PET-OMat-S+D3(BJ) (machine-learned potential) predicts that 3R-MoS2 in R3m (+3.6% uniaxial strain along [11-20]) has a V/N of 17.8 Å³ per atom. In the lab, unstrained MoS2 (R3m) shows a volume of 17.73 Å³/atom (diffraction). GGA-PBEsol predicts that Ag2InSn in P3m1 (+2% biaxial strain in (0001), no Poisson relaxation) has an energy relative to the unstrained structure of 6.566 meV atom⁻¹ and a mean biaxial stress (tension positive) of 2.453 GPa.